Computed values

We ran r²SCAN+rVV10 on the (010) surface of TiNbMo2 (Imm2) (4.4 Å film) (remark: doubtful: it includes the strain energy of another functional's geometry) and found that its specific surface energy is 2.81 J m⁻².
When the neutral point defect Si_Ni in W2Ni3Si Laves phase (36-atom supercell, referenced to the pure elements) is calculated with PBE, the energy of formation is -0.96 eV.
We ran PBEsol on the (110) surface of NaI (Fm-3m) (9.1 Å film) and found that its ionization energy is 5.71 eV. In experiments on NaI (Fm-3m), the ionisation energy is 7.3 eV (photoemission threshold).
When K2PtCl6-type Rb2TeCl6(111) (film 12.2 angstroms in thickness) is calculated with r²SCAN, the electron affinity (EA) is 3.41 eV.
We ran HSE06@PBE on the (110) surface of zinc-blende InP (F-43m) (8.4 Å film) and found that its electron affinity (EA) is 3.84 eV. As measured, it has an electron affinity of 4.38 eV (single crystal, (110) face, photoelectric threshold minus gap).
We ran PBEsol on ordered Ge0.5Si0.5O2(110) (I41md) (film 4.3 angstroms in thickness) and found that its specific surface energy is 1.08 J m⁻².
We ran PBE on CoB4(010) (Pnnm) (film 5.3 angstroms in thickness) and found that its near-Fermi-level density of states (DOS, window half-width ≈ 0.2 eV) is 0.319 states/eV per atom.
When BAlIn2Sb2As2 (Amm2) is calculated with PET-OMAD-S (machine-learned potential), the longitudinal sound velocity v_l (polycrystalline) is 4.192 km/s, the polycrystalline transverse sound velocity is 2.245 km/s and the Debye temperature Θ_D from the average sound velocity is 253.9 K.
When YS (Immm) is calculated with PBE, the near-Fermi-level density of states (DOS, window half-width ≈ 0.4 eV) is 0.447 states/eV per atom, the free-carrier plasma energy averaged over all directions is 6.725 eV and the directionally averaged resistivity–mean free path product is 10.14 10⁻¹⁶ Ω m².
We ran WC on hexagonal GeO2(0001) (film 5.6 angstroms in thickness) and found that its electron affinity (EA) is 6.31 eV.
When the point defect Si_As in Na3AsSe3 (P213) (1 out of 4) is calculated with HSE06@PBE (remark: doubtful), the theoretical largest eigenvalue gap in the neighborhood of the Fermi level is 1.426 eV.
When the point defect Pt_Ir in Ru5Ir (R32) (1 out of 4) is calculated with r²SCAN, the lattice parameter along the a axis is 4.703 Å, the cell parameter along the c axis is 12.87 Å, the ⟨d⟩ from the doped site to its 12 NNs is 2.700 Å and the volume change per atom is 0.282 %.
When InGa4PAs4 (Cm) is calculated with PBEsol+D3 (remark: doubtful: it includes the strain energy of another functional's geometry), the formation energy is -0.30 eV/atom.
When Ti2GeO6 (C2) is calculated with rigid-ion Morse (force field), the modulus of rigidity (Hill average) is 18.74 GPa, the VRH-averaged elastic modulus E is 50.45 GPa, the highest Γ-point phonon frequency of the simulation cell is 1006 cm-1, the ΔH_mix relative to GeO2 (P3221) and TiO2 (P3221) is 1.013 meV/atom, the ν (Hill average) is 0.346 and the longitudinal sound velocity v_l (polycrystalline) is 5.492 km/s.
When ordered Mg0.5Cd0.5O(110) (P4/mmm) (film 9.2 angstroms in thickness) is calculated with HSE06@PBE, the ionization energy is 5.44 eV.
We ran PBEsol on the (11-20) surface of ZrWC2 (P-6m2) (7.6 Å film) and found that its avg. NN distance r_NN is 2.111 Å, its distance between the top and bottom atomic planes of the slab is 6.374 Å and its minimum atomic pair distance r_min is 1.982 Å.
When the point defect Si_P in In2PN (P-4m2) (1 out of 8) is calculated with PBE, the theoretical highest occupied to lowest unoccupied eigenvalue gap is 0.000 eV.
We ran revPBE+D3(BJ) on ordered AlAs0.25P0.75 (P-43m) and found that its n_e − n_o is 0.000.
We ran PET-MAD-S 1.6 (machine-learned potential) on V2ON (P4/mmm) and found that its mean atomic volume is 8.8 Å³/atom.
We ran PBE on GaAlN2 (Cm) and found that its theoretical largest eigenvalue gap in the neighborhood of the Fermi level is 3.045 eV and its theoretical highest occupied to lowest unoccupied eigenvalue gap is 3.045 eV.
When a neutral N vacancy (next to 3 Si) in Ge3Si3N8 (R3) (28-atom cell) is calculated with LDA, the net spin magnetisation per cell is 0.999 μB and the maximum spin magnetic moment on a single atom is 0.188 μB.
When a sheet of SnO2 (P-3m1) (2 layers) is calculated with HSE06@PBE, the ionization energy is 9.61 eV. In the lab, SnO2 (P42/mnm) shows an ionisation energy of 8.6 eV.
When the point defect Bi_Sn in ordered SnS0.5Te0.5 (R-3m) (1 out of 14) is calculated with SCAN (remark: doubtful: it relaxed to a cell whose proportions differ from the given one's by over 8%), the ΔE_sub is 0.64 eV.
When B2 AlCo (Pm-3m) is calculated with PBE, the mean atomic volume is 11.7 Å³/atom.
We ran PBEsol on Ge(001) (7.1 Å slab, dangling bonds saturated with H) and found that its theoretical E_g^dir is 1.474 eV.
We ran LDA on LaFeO3 (Pm-3m) and found that its bulk modulus K is 219 GPa. Experiment gives LaFeO3 (Pnma) a bulk modulus of 170 GPa (powder, 290 K, high-pressure neutron diffraction to 5.5 GPa).
We ran PBEsol on the point defect Zr_Ti in TiAu2 (I4/mmm) (1 out of 9) and found that its lattice parameter along the a axis is 3.429 Å, its cell parameter along the c axis is 8.488 Å, its ⟨d⟩ from the doped site to its 10 NNs is 2.831 Å and its volume change per atom is 1.351 %.
When the point defect Pb_Ir in Mn3IrN (Pm-3m) (25% Pb doping) is calculated with PBEsol (remark: doubtful), the lattice parameter along the a axis is 3.752 Å, the ⟨d⟩ from the doped site to its 12 NNs is 2.792 Å and the volume change per atom is 3.223 %.
We ran PBE on the neutral point defect Mo_Si in A15 Mo3Si (Pm-3n) (32 atoms/cell) and found that its average outward movement of the atoms coordinating the defect site is 0.033 Å and its maximum host-atom displacement is 0.034 Å.
When vanadium at the Zr position (site 1 of 2) in ordered Hf0.25Zr0.75O2 (Immm) (1 out of 6) is calculated with PBE, the net spin magnetisation per cell is 1 μB and the maximum spin magnetic moment on a single atom is 0.832 μB.
When BiAsSb2S6 (Cm) is calculated with rVV10 (remark: doubtful), the harmonic mean of the directional hole effective masses is 1.600 m0.
When Pt is calculated with revPBE (remark: doubtful), the near-Fermi-level density of states (DOS, window half-width ≈ 0.4 eV) is 1.546 states/eV per atom.